First-principles data

* wurtzite indium monoarsenide: MACE-MPA-0 (machine-learned potential) volume 30 Å³/atom [experiment: InAs (F-43m): volume = 27.79 Å³/atom (diffraction)]
* ordered GaP₀.₈As₀.₂ [I-4m2]: GFN1-xTB (tight binding) volume 23 Å³/atom
* In₄Ga₂P₃Sb₃ [Pmm2]: r2SCAN+D4 volume 28 Å³/atom
* TlAlPAs [Cc]: rev-vdW-DF2 volume 26 Å³/atom
* Sc₃ZrCu₂ [P4/mmm]: vdW-DF3-opt2 volume 19 Å³/atom
* Ba3Ti2S6 [I4/mmm]: optPBE-vdW volume 26 Å³/atom
* strontium carbonate (SrCO₃) [R3m], +2% [1-100] uniaxial strain: HSE12s volume 13 Å³/atom [experiment: unstrained SrCO3 (Pnma): volume = 12.84 Å³/atom (diffraction)]
* Ca3AuN [Pm-3m], -1.2% uniaxial strain along [001]: HSE06 volume 22 Å³/atom [experiment: unstrained Ca3AuN (Pm-3m): volume = 22.42 Å³/atom (diffraction)]
* LaZr3 [P4/mmm]: r2SCAN+SOC volume 26 Å³/atom
* KReCl₆ [R-3]: PET-OMat-S (machine-learned potential) (remark: doubtful: it relaxed to a cell whose proportions differ from the given one's by over 8%) volume 30 Å³/atom
* AuBe5-type ZrNi₅: LDA volume 12 Å³/atom
* Fr2KBiH2F4 [I4/mmm]: r2SCAN volume 22 Å³/atom
* ZrNbC₂ [R3m]: HSE12s+SOC volume 12 Å³/atom
* La3SbBiAs [C2/c]: r2SCAN+SOC volume 34 Å³/atom
* PtRh₃ [Pmm2]: r2SCAN volume 14 Å³/atom
* Li₂ZnGeS₄ [I-42m]: r2SCAN+D3(BJ)-ATM volume 19 Å³/atom [experiment: Li2ZnGeS4 (Pc): volume = 19.84 Å³/atom (296 K, diffraction)]
* HgB₂C₈N₈ [P-3m1]: rVV10 volume 17 Å³/atom
* ScTaP₂ [P4/mmm]: rev-vdW-DF2 volume 17 Å³/atom
* IrPd [P4/mmm]: vdW-DF volume 15 Å³/atom
* Ta₂MoN₃ [R32], +1% [0001] uniaxial strain: PET-MAD-S 1.6 (machine-learned potential) volume 11 Å³/atom
* LaYW₂N₆ [Amm2]: r2SCAN volume 14 Å³/atom
* Cu₂NiSiO₄ [P2/m], -1.6% [001] uniaxial strain: PBE0 volume 10 Å³/atom
* MgCd₂S₃ [Immm]: PBEsol volume 19 Å³/atom
* Al₃P₂As [I-4m2], +3% equibiaxial strain in (001): PET-OMAD-S+D3(BJ) (machine-learned potential) volume 21 Å³/atom